DFT results

| Compound | Space group | System | Functional | Result | measured |
|---|---|---|---|---|---|
| Al2 Ba1 Si4 | No. 139 | - | DFT-r2SCAN | magnetic moment per atom 0.00 μ_B/atom | - |
| Ag4 Cs1 Na1 Te3 | No. 123 | - | DFT-PBE | crystal density 6.17 g cm⁻³; E_hull (compound itself excluded from the hull) 31 meV/atom; atomization energy per atom 2.55 eV per atom | - |
| H8 Li1 Ta3 | No. 221 | - | DFT-r2SCAN | magnetic moment per atom 0.00 μ_B/atom | - |
| CaCO3-IIIb | No. 2 | - | DFT-r2SCAN | E_hull (compound itself excluded from the hull) 6 meV/atom | - |
| Al1 Co2 Lu2 Si3 | No. 8 | - | DFT-r2SCAN | magnetic moment per atom 0.00 μ_B/atom | - |
| Al1 F4 Rb1 | No. 63 | - | r2SCAN+rVV10 | formation energy -3.67 eV per atom | - |
| C2 Ca2 Cu1 K2 O8 | No. 68 | - | DFT-r2SCAN | formation energy -2.12 eV per atom | - |
| Cu1 Fe2 Ge2 N5 | No. 5 | transition: Néel | r2SCAN linear response | molecular-field Néel point from a linear-response calculation 1252 K; linear-response Curie–Weiss temperature ΘCW -1147 K; magnon band width W_mag (linear-response method) 152 meV; spin-wave velocity (linear response) 49.7 km/s | - |
| Ag1 Cu1 La1 Mg1 | No. 216 | - | DFT-r2SCAN | volume 22.1 Å³/atom | - |
| Co5B2P | I4/mcm | - | DFT-PBEsol | max. atomic moment 0.51 Bohr magnetons; saturation magnetization 0.30 T; absolute spin polarisation at the Fermi level 50 %; energy of the lowest non-ferromagnetic order relative to the ferromagnetic state 6 meV per magnetic atom | - |
| Sc4 Si3 Y1 | No. 63 | - | DFT-PBE | volume 20.6 Å³/atom | - |
| Rh1 Tl2 | No. 140 | - | DFT-r2SCAN | magnetic moment per atom 0.00 μ_B/atom | - |
| Fe1 Nb1 Sc1 Si2 | No. 12 | double counting: fixed, kelvin: 600 | PBEsol+DMFT at 600 K with a fixed double counting, paramagnetic | calculated paramagnetic-phase band gap from dynamical mean-field theory 0.0 eV; ratio of the DMFT effective mass to the band mass 1.2; linear specific-heat coefficient γ (DMFT, per f.u.) 7.3 mJ/(mol K²); largest PM-state long-lived site magnetic moment along one axis calculated with DMFT 0.3 Bohr magnetons; maximum instantaneous local moment along a single axis (DMFT) 1.74 Bohr magnetons | - |
| F4 Pd1 | No. 82 | - | DFT-r2SCAN | formation energy -1.32 eV per atom | - |
| ScTi4S4 | Cm | - | DFT-r2SCAN | crystal density 3.86 g cm⁻³; atomization energy per atom 5.32 eV per atom; Fermi-level density of states 0.523 per eV per atom | - |
| Na3O(CN) | R3m | - | DFT-r2SCAN | formation energy -0.82 eV per atom | - |
| As4 S7 | No. 2 | - | r2SCAN+D4 | volume 27.5 Å³/atom | - |
| C1 Cl6 Mn5 | No. 216 | - | r2SCAN+U | crystal density 2.69 g cm⁻³; E_hull (compound itself excluded from the hull) 224 meV/atom | - |
| Cl3 Cs1 Hg1 | No. 25 | - | DFT-HSE06 | volume 33.5 Å³/atom | Cl3 Cs1 Hg1 (P21/c): volume = 31.11 Å³/atom (diffraction) |
| KAuSb | P63/mmc | - | DFT-r2SCAN | compression modulus 33 GPa | - |
| Be2 N2 O1 Si1 | No. 119 | - | AFQMC on cohesion (with the RPA's size correction) | auxiliary-field QMC cohesive energy E_coh 5.96 eV per atom; relative correlation contribution to the cohesive energy 30 % | - |
| Ag2 Se4 Si1 Sr1 | No. 121 | - | DFT-HSE06 | formation energy -0.87 eV per atom | - |
| Ga1 I1 Se1 | No. 156 | - | r2SCAN+rVV10 | formation energy -0.59 eV per atom | - |
| Hg1 S2 Zn1 | No. 122 | - | DFT-HSE06 | calculated band gap Eg 1.63 eV | - |